Calculated properties

- Al5N2PSbAs (space group Cm): PET-MAD-S 1.6 (machine-learned potential) (remark: doubtful: the cells may differ in a second way, such as a distortion that only some of them made, so their differences needn't come from the stated change; without LO-TO splitting) top zone-centre optical mode 663 cm⁻¹
- titanium sulfide TiS3 (space group Cmcm, no. 63), +0.75% biaxial strain in the (010) plane: DFT-LDA wavenumber of the lowest-lying optical phonon at the Brillouin zone centre (negative if imaginary) 61.22 cm⁻¹
- ordered Ta5Mo0.5W0.5 (space group C2/m, no. 12), -0.75% biaxial strain in the (001) plane: HSE volume 17.5 Å3/atom
- Rb4AuBr3 (space group Cmmm): vdW-DF-cx formation energy -1.64 eV/atom
- potassium hafnium zirconium telluride K3HfZr2Te6 (space group Cm, no. 8): HSE volume 31.2 Å3/atom
- BaBiAsO6 (space group P312): GGA-PBEsol computed smallest valence-to-conduction band gap at the same k-point 1.841 eV
- CdPb3S2Se2 (space group R-3m, no. 166): r²SCAN computed smallest valence-to-conduction band gap at the same k-point 0.943 eV
- BaFNSr (space group R3m, no. 160): r²SCAN (remark: doubtful) hole eff. mass (directional harmonic avg.) 5.510 mₑ
- Sr-Mg-Ga compound SrMgGa3 (space group I-4m2, no. 119): SevenNet-0 (machine-learned potential) G_VRH 10.77 GPa, Young's modulus (Voigt–Reuss–Hill average) 29.63 GPa, stiffness matrix element C11 52.01 GPa, stiffness matrix element C12 29.06 GPa, stiffness matrix element C13 32.79 GPa, stiffness matrix element C33 65.70 GPa
- titanium copper nitride Ti3CuN2 (space group P63/mmc, no. 194): PET-MAD-S 1.6 (machine-learned potential) formation energy -1.34 eV/atom
- B1 CTa, +1.6% biaxial strain in the (110) plane: N12 DOS near EF (about ±0.2 eV) 0.312 states/eV per atom, mean Fermi velocity ⟨vF⟩ 9.448 10⁵ m/s, intraband plasma frequency ωp (isotropic average) 8.242 eV, ρ × λ (directional average) 7.003 10⁻¹⁶ Ω m², average in-plane stress (tensile positive) 10.95 GPa [measured: unstrained CTa (Fm-3m): plasma energy = 7.9 eV (fit to optical phase data)]
- 3R-NbS2: optB88-vdW DOS near EF (about ±0.2 eV) 0.978 states/eV per atom, mean Fermi velocity ⟨vF⟩ 2.119 10⁵ m/s
- Hf-Hg compound Hf5Hg (space group P4/mmm, no. 123): TM volume 21.4 Å3/atom
- In2ZrCl6 (space group P-3m1): HSE06+BSE binding energy of the lowest zero-momentum exciton 0.760 eV, BSE refractive index at 589 nm 2.348
- ordered Sc0.6Al0.4N (space group R-3m, no. 166), +1% biaxial strain in the (0001) plane: HSE wavenumber of the lowest-lying optical phonon at the Brillouin zone centre (negative if imaginary) 123.9 cm⁻¹
- Mg-Ir-Ni-In compound Mg3IrNi2In3 (space group P-62m, no. 189): GGA-PBEsol DOS near EF (about ±0.2 eV) 0.443 states/eV per atom, G_VRH 40.58 GPa, Young's modulus (Voigt–Reuss–Hill average) 106.4 GPa, stiffness matrix element C11 164.4 GPa, stiffness matrix element C12 67.03 GPa, stiffness matrix element C13 73.06 GPa
- CaHfN2 (space group P4/nmm): optB88-vdW volume 15.7 Å3/atom
- B4N3P (space group Pm, no. 6): PET-OMat-S (machine-learned potential) wavenumber of the lowest-lying optical phonon at the Brillouin zone centre (negative if imaginary) 270.6 cm⁻¹
- titanium ruthenium phosphide Ti2Ru3P2 (space group R3m, no. 160): HSE wavenumber of the lowest-lying optical phonon at the Brillouin zone centre (negative if imaginary) 156.6 cm⁻¹
- La-Au compound La2Au (space group Immm, no. 71): GGA-PBEsol formation energy -0.36 eV/atom
- lithium calcium silver chloride LiCa2AgCl6 (space group R3, no. 146): r²SCAN total (electronic + ionic) dielectric constant 8.3
- indium oxide In2O3 (space group C2/m, no. 12), -1.5% uniaxial strain along [100]: r²SCAN energy difference ΔE with respect to the unstrained lattice 0.958 meV per atom, uniaxial normal stress (compression negative) -1.657 GPa
- Rh-Cu-Al compound RhCuAl2 (space group P4/mmm, no. 123): HSE DOS near EF (about ±0.2 eV) 0.288 states/eV per atom, mean Fermi velocity ⟨vF⟩ 8.693 10⁵ m/s, G_VRH 63.08 GPa, Young's modulus (Voigt–Reuss–Hill average) 168.2 GPa, ν (Hill average) 0.333, longitudinal sound velocity vl (polycrystalline) 6.026 km/s
- Cr-Mn compound Cr2Mn (space group Cmcm, no. 63), -0.8% biaxial strain in the (010) plane: r2SCAN+rVV10 computed Eg 0.00 eV
- Hf2S (space group P-3m1): LAK DOS near EF (about ±0.2 eV) 0.235 states/eV per atom, mean Fermi velocity ⟨vF⟩ 5.703 10⁵ m/s
- La-Cu-Ga compound La2CuGa (space group Pmm2, no. 25): PET-OMat-S (machine-learned potential) volume 24.9 Å3/atom
- scandium oxide Sc3O (space group R-3c, no. 167): DFT-LDA formation energy -1.69 eV/atom
- BBa2IN2 (space group R-3m, no. 166): GGA-PBEsol computed Eg 2.35 eV
- rhombohedral CuO2Sc, +1.5% biaxial strain in the (11-20) plane: HSE lattice strain perpendicular to the (11-20) planes -1.035 %
- lutetium scandium selenide LuScSe2 (space group P4/mmm, no. 123): GGA-PBEsol DOS near EF (about ±0.2 eV) 0.531 states/eV per atom, mean Fermi velocity ⟨vF⟩ 6.993 10⁵ m/s, G_VRH 38.00 GPa, Young's modulus (Voigt–Reuss–Hill average) 100.2 GPa, stiffness matrix element C11 143.1 GPa, stiffness matrix element C12 110.7 GPa
- bismuth scandium aluminum oxide Bi2ScAlO6 (space group R3, no. 146): MS1 ΔE_mix vs. R3c BiAlO3 and R3c BiScO3 8.982 meV per atom
- β-Cu3Ti, -1% uniaxial strain along [010]: r²SCAN length of lattice vector a 4.279 angstrom, lattice parameter b 5.329 angstrom, unit-cell parameter c 4.407 angstrom, calculated density 7.882 g/cm3, average nearest-neighbor distance 2.519 angstrom, shortest bond length from Ti to its first coordination sphere 2.557 angstrom